DFT results

Crystal  Space group  System  Functional  Remark  Result  measured
Si$_5$C$_4$Ge  P3m1, #156  at 12 GPa  GGA-PBEsol  doubtful: the cell's symmetry or starting geometry may have kept it from a lower structure  lattice constant a 3.028 Å; lattice constant c 13.94 Å; density 3.916 g/cm³; mean distance to the nearest neighbour 1.903 Å; shortest distance from C to its first shell of neighbours 1.842 Å; longest distance from C to its first shell of neighbours 1.873 Å  -
CuAu-type LiBi  -  at 1 GPa  GGA-PBEsol  -  lattice constant a 3.315 Å; lattice constant c 4.100 Å; density 7.960 g/cm³; mean distance to the nearest neighbour 3.114 Å; shortest distance from Li to its first shell of neighbours 3.114 Å; longest distance from Li to its first shell of neighbours 3.315 Å  LiBi (L1_0, P4/mmm) at ambient pressure: a = 4.75 Å (face-centred tetragonal cell); LiBi (tetragonal, P4/mmm) at ambient pressure: density 7.43 g/cm³ (X-ray)
Hf$_5$CN$_4$  R$\bar{3}$m, #166  -  GGA-PBE  -  lattice constant a 3.227 Å; lattice constant c 39.41 Å; density 13.46 g/cm³; mean distance to the nearest neighbour 2.268 Å; shortest distance from N to its first shell of neighbours 2.263 Å; longest distance from N to its first shell of neighbours 2.319 Å  -
Sn$_4$AsF$_4$Cl  Cm, #8  at 3 GPa  rev-vdW-DF2  -  lattice constant a 9.036 Å; lattice constant b 7.395 Å; lattice constant c 5.696 Å; density 5.775 g/cm³; mean distance to the nearest neighbour 2.333 Å; shortest distance from As to its first shell of neighbours 2.713 Å  -
EuGe2  P6/mmm  +1% biaxial strain in the (0001) plane  DFT-LDA  -  lattice constant a 4.324 Å; lattice constant c 4.001 Å; density 7.619 g/cm³; mean distance to the nearest neighbour 2.731 Å; shortest distance from Eu to its first shell of neighbours 3.199 Å; longest distance from Eu to its first shell of neighbours 3.199 Å  unstrained EuGe2 (hexagonal, EuGe2 type, P-3m1): density 6.67 g/cm³ (pycnometry)
Al$_5$N$_2$PAs$_2$  R3m, #160  -  GGA-PBE  -  lattice constant a 3.640 Å; lattice constant c 45.44 Å; density 3.285 g/cm³; mean distance to the nearest neighbour 2.140 Å; shortest distance from As to its first shell of neighbours 2.355 Å; longest distance from As to its first shell of neighbours 2.452 Å  -
WMoSeTe2S  P3m1  -  rev-vdW-DF2  -  lattice constant a 3.383 Å; lattice constant c 13.32 Å; density 8.129 g/cm³; mean distance to the nearest neighbour 2.573 Å; shortest distance from Se to its first shell of neighbours 2.552 Å; longest distance from Se to its first shell of neighbours 2.552 Å  -
PAsO4  Pnma  -1.6% biaxial strain in the (001) plane  PBE+D3(BJ)  -  lattice constant a 8.242 Å; lattice constant b 4.981 Å; lattice constant c 7.482 Å; density 3.674 g/cm³; mean distance to the nearest neighbour 1.593 Å; shortest distance from As to its first shell of neighbours 1.834 Å  PAsO4 (Pnma): a = 8.431, b = 5.023, c = 7.204 Å (diffraction, on the paper's own axes)